Calculated properties

* HfZr₃O₈ (C2/c, monoclinic): DFT (r2SCAN) (remark: doubtful: it includes the strain energy of another functional's geometry) formation energy -3.80 eV atom⁻¹
* MnCoAl2 (P4/mmm), +1.2% biaxial strain in the (110) plane: DFT (PBEsol) net magnetization 0.38 μB per atom
* Al₂TeSe (R3m, rhombohedral): r2SCAN+D3(BJ) (remark: doubtful: it includes the strain energy of another functional's geometry) formation energy -0.59 eV atom⁻¹
* zirconium nitride (ZrN) (P6₃/mmc, hexagonal): MS2 volume 12.0 A^3/atom; vs experimental value: ZrN (Fm-3m): volume = 11.99 Å³/atom (diffraction)